Calculations on Zn6Ni8Te in P4/mmm, No. 123 with r2SCAN yield a G of 61 GPa and a Young's modulus E of 162 GPa.

With r2SCAN+rVV10, we obtain for phosphoryl nitride in I212121, No. 24 a formation energy of -1.32 eV atom⁻¹. In the lab, PON (alloy, I-42d) shows a formation enthalpy of -371.7 kJ/mol, or -1.284 eV/atom (298 K, high-temperature solution calorimetry in sodium molybdate melt).